Calculations on Sb₂O₅ [C2/c, #15] with r2SCANh yield a lattice parameter a of 12.648 Å, a unit cell dimension b of 4.782 Å, a c lattice constant of 5.428 Å and an angle β between lattice vectors a and c of 103.79 °. In experiments on it, a = 12.65, b = 4.78, c = 5.42 Å (powder, X-ray diffraction, on the paper's own axes).

Calculations on B20 CoSi [P2₁3, #198] with BEEF-vdW yield a formation energy per atom of -0.55 eV/atom. Measurements on it find a formation enthalpy of -100 kJ/mol (298 K).

With r²SCAN, we obtain for calomel (HgCl) a lattice parameter a of 4.526 Å and a c lattice constant of 11.025 Å. As measured, HgCl (I4/mmm) has a = 4.46, c = 10.91 Å (HgCl type).

Calculations on B2 ScCu [Pm3̄m, #221] with r2SCAN+D4 yield a lattice parameter a of 3.224 Å. Experimentally, it has a = 3.256 Å (diffraction).

Calculations on Sc₅Ge₃ [P6₃/mcm, #193] with PBE+D3 yield a lattice parameter a of 7.875 Å and a c lattice constant of 5.802 Å. As measured, it has a = 7.94, c = 5.88 Å (hexagonal).

With optB88-vdW, we obtain for Cs₂AgBiCl₆ double perovskite [Fm3̄m, #225] a single-crystal elastic constant C33 of 49.1 GPa, a single-crystal elastic constant C44 of 8.3 GPa and a single-crystal elastic constant C66 of 8.3 GPa. In experiments on Cs2AgBiCl6 (Fm-3m), the C44 is 8.6 GPa (give or take 1, at 293 K, by Brillouin light scattering, on a single crystal).

With SCAN, we obtain for Ti2InC [P63/mmc] a lattice parameter a of 3.125 Å and a c lattice constant of 14.057 Å. When Ti2InC (P63/mmc) is measured, a = 3.133, c = 14.1 Å (211 MAX phase, hexagonal, powder, 300 K, synchrotron XRD).

Calculations on K₂AgVS₄ [Fddd, #70] with r²SCAN yield a formation energy per atom of -1.12 eV/atom.

With r2SCAN+rVV10, we obtain for half-Heusler YNiSb a crystal cohesive energy of 5.01 eV/atom.

Calculations on cubic Sc₂O₃ [Ia3̄, #206] with revPBE yield a static dielectric constant κ of 19.1. In experiments on Sc2O3 (Ia-3), the static permittivity is 14 (bixbyite).

With r²SCAN, we obtain for α-CsCl a mean atomic volume of 35.5 Å3/atom. When it is measured, the volume is 34.84 Å³/atom (diffraction).

Calculations on Rb3Ti3O(PO4)3(P2O7) [Pca21] with PBE+D3 yield a formation energy per atom of -2.56 eV/atom.